Formula & Symmetry & Case & Functional & Remark & Formation energy [eV per atom] & experimental value \\
\hline
trigonal TaNbS$_{4}$ & P3m1, #156 & superlattice period 4 + 4 & r2SCAN+D3(BJ) & - & -1.28 & - \\
orthorhombic MnCu$_{5}$ & Amm2, #38 & - & r2SCAN & not the ground state & 0.03 & - \\
tetragonal TaNbMo$_{6}$ & P4/mmm, #123 & superlattice period 1 + 1 & r2SCAN & - & -0.11 & - \\
orthorhombic PdSeS & P2$_{1}$2$_{1}$2$_{1}$, #19 & - & PBEsol & - & -0.30 & - \\
monoclinic ZrTiSSe$_{3}$ & Cm, #8 & - & BEEF-vdW & doubtful: it includes the strain energy of another functional's geometry & -1.25 & - \\
rhombohedral WB$_{2}$ & R-3m, #166 & - & PBEsol & - & -0.38 & - \\
tetragonal Nb$_{2}$CrIr & P4/mmm, #123 & - & MACE-MPA-0 (machine-learned potential) & - & -0.21 & - \\
cubic ZrTaV$_{4}$ & F-43m, #216 & superlattice period 1 + 1 & HSE06 & - & 0.01 & - \\
orthorhombic TiCu$_{5}$ & Cmmm, #65 & - & MACE-MPA-0 (machine-learned potential) & - & 0.00 & - \\
AlB2-type CrB$_{2}$ & - & - & BEEF-vdW & doubtful & -0.34 & formation enthalpy = -119.4 kJ/mol (298 K, solute-solvent drop calorimetry) \\
AuAg2S2 & I4/mmm & - & RPA@r2SCAN & doubtful: it includes the strain energy of another functional's geometry & -0.05 & - \\
orthorhombic CdRu$_{2}$P & Cmcm, #63 & - & PBEsol & - & -0.29 & - \\
LaCuAuGaGe & Imm2 & 1 + 1 superlattice & WC & doubtful: it includes the strain energy of another functional's geometry & -0.61 & - \\
orthorhombic Cr$_{2}$B$_{3}$ & Cmcm, #63 & - & r2SCAN & doubtful: it includes the strain energy of another functional's geometry & -0.31 & - \\
Pd4Ag2AlGa & Pmmm & 2 + 2 superlattice & HSE06 & - & -0.67 & - \\
trigonal ScTlCu$_{2}$O$_{4}$ & P-3m1, #164 & superlattice period 1 + 1 & PBEsol & - & -1.50 & - \\
orthorhombic AgAsS & Pnma, #62 & - & SG4 & - & -0.01 & - \\
Ir3Si2 & P-3m1 & - & LDA & doubtful: it includes the strain energy of another functional's geometry & -0.64 & - \\
tetragonal Y$_{3}$Ru$_{2}$Cd & P4/mmm, #123 & - & WC & doubtful: it includes the strain energy of another functional's geometry & -0.38 & - \\
orthorhombic LaPdAlGa & Amm2, #38 & superlattice period 1 + 1 & r2SCAN-L & doubtful: it includes the strain energy of another functional's geometry & -0.78 & - \\
cubic Cr$_{2}$Co & Fd-3m, #227 & - & SCAN & doubtful: it includes the strain energy of another functional's geometry & 0.56 & - \\
alpha-SnS & - & - & r2SCAN & doubtful: it includes the strain energy of another functional's geometry & -0.50 & formation enthalpy = -100 kJ/mol (298 K) \\
tetragonal TiGeO$_{4}$ & I4$_{1}$/amd, #141 & - & r2SCAN & - & -2.45 & - \\
BaSrAu2Si2 & P-6m2 & 2 + 2 superlattice & HSE06 & doubtful: it includes the strain energy of another functional's geometry & -0.59 & - \\